DFT results

1. Ca$_5$Sb$_3$H [No. 62]: HSE average volume per atom 27.6 Å3/atom
2. Sc$_3$NbH$_8$ [No. 221]: r²SCAN density 3.79 g/cm³, ΔE vs. competing phases -29 meV per atom, crystal binding energy relative to isolated atoms 3.76 eV/atom, D(E$_F$) 0.07 per eV per atom
3. CaGeI$_4$ [No. 11]: r²SCAN effective hole mass m$_h$* along the direction of largest mass 8.64 m_e, hole density-of-states effective mass 5.56 m_e, VB1–VB2 splitting at the VBM 0.24 eV, minimum splitting between the top two valence bands near the VBM 0.03 eV, in-plane electron mass anisotropy m*$_{max}$/m*$_{min}$ 161.3, lightest in-plane electron effective mass 0.26 m_e
4. indium selenide bromide [No. 160]: r2SCAN+rVV10 magnetic moment per atom 0.00 μ_B/atom
5. lithium tellurite [No. 15]: r2SCAN+rVV10 average volume per atom 13.1 Å3/atom; vs experiment: Li2TeO3 (C2/m): volume 27.53 Å³/atom (diffraction)
6. CaCo$_2$O$_4$ [No. 11], temperature: 300: Boltzmann equation in r2SCAN+U average lattice thermal conductivity at 300 K from the Boltzmann transport equation with r2SCAN+U 30.85 W/m-K
7. L12 ScIr$_3$: r²SCAN magnetic moment per atom 0.00 μ_B/atom
8. KCaRh4As4 [Cmmm]: r2SCAN, from the optical spectrum intraband plasma energy ħω_p 3.54 eV
9. As$_2$Te$_2$Se [No. 166]: r²SCAN electron DOS mass 0.17 m_e, electron effective mass in the lightest direction 0.10 m_e, heaviest principal electron mass 0.29 m_e, energy of the next band above the CBM at the same k-point, relative to the CBM 0.29 eV, hole density-of-states effective mass 0.84 m_e, m$_h$* along the lightest direction 0.28 m_e
10. LiCa$_4$B$_3$N$_6$ [No. 229]: r²SCAN enthalpy of formation -1.34 eV/atom
11. CaLaOs4B4 [P4/mmm]: r2SCAN+rVV10 main component V$_{zz}$ of the lanthanum EFG tensor -27.13 10²¹ V/m², η$_Q$(La) 0.00, highest ¹³⁹La NQR frequency 28.96 MHz, ¹³⁹La QCC 135.14 MHz
12. lithium hexafluorogallate [No. 146]: r²SCAN average volume per atom 9.6 Å3/atom; vs experiment: Li3GaF6 (C2/c): volume 10.22 Å³/atom (293 K, diffraction)
13. LuCd$_2$InS$_4$ [No. 164]: r²SCAN ion-clamped dielectric constant (r²SCAN) 6.69
14. rubidium metatitanate [No. 107]: HSE computed electronic band gap 2.92 eV
15. NaBa$_3$S$_3$Cl [No. 160]: r²SCAN average volume per atom 33.0 Å3/atom
16. A15 V3Pt [Pm-3n]: GGA-PBEsol electrical resistivity of a square nanowire 8 nm wide at 300 K 148.3 μΩ cm
17. Rb$_2$Ge$_2$O$_5$ [No. 167]: r2SCAN+rVV10 computed electronic band gap 3.76 eV
18. Zr$_2$(CN$_2$)N$_2$ [No. 164]: r2SCAN+rVV10 enthalpy of formation -1.33 eV/atom
19. RbAu(IO$_3$)$_4$ [No. 5]: r²SCAN enthalpy of formation -0.46 eV/atom
20. KPd$_2$Se$_3$ [No. 164]: optB86b-vdW density 5.38 g/cm³, ΔE vs. competing phases 14 meV per atom
21. alpha-LiAlGeO$_4$: r2SCAN+rVV10 density 3.41 g/cm³, ΔE vs. competing phases 13 meV per atom, crystal binding energy relative to isolated atoms 5.51 eV/atom
22. rutile-type nickel fluoride: r2SCAN+U, quasi-harmonic to first order average linear thermal expansion coefficient at 300 K (r2SCAN+U) 7.6 ×10⁻⁶ K⁻¹, mean linear thermal expansion coefficient from 300 to 1000 K calculated with r2SCAN+U 9.3 ×10⁻⁶ K⁻¹, average Grüneisen parameter at 300 K (r2SCAN+U) 0.89, thermal pressure coefficient (∂P/∂T)_V at 300 K (r2SCAN+U) 2.75 MPa/K; vs experiment: linear thermal expansion coefficient 9 10⁻⁶/K (rutile, along c, 298 K), Grüneisen parameter 0.883 (rutile, 300 K, thermodynamic, from Hill average bulk modulus, ultrasonic pulse)
23. hexagonal neodymium oxide: r²SCAN G-modulus 48 GPa, modulus of elasticity 128 GPa
24. BaH2TeO2F4 [Pmn21]: r²SCAN d$_h$ 2.6 pC/N, minimum principal piezoelectric strain coefficient for a field along the polar axis -3.6 pC/N, largest shear piezoelectric strain constant 25.3 pC/N, largest squared coupling factor of the thickness-shear mode 4.2 %